How well do first-principles methods describe pauflerite (VO(SO4))?

Néel temperature: calculated: r2SCAN+U 6.1 K | expt.: 25 K (β)
Volume: calculated: PBE+U 12.37 Å³/atom; r2SCAN+U 11.77 Å³/atom; r2SCAN+rVV10 11.45 Å³/atom | expt.: 11.72 Å³/atom (diffraction); 11.70 Å³/atom (292 K, diffraction)